Cu₂O(SO₄) (C2/m)
functional: SCAN
spin moment per Cu atom: 0.69 μB
observed: ordered moment = 0.86 μB (monoclinic dolerophanite, for Cu, 1.5 K, neutron powder diffraction)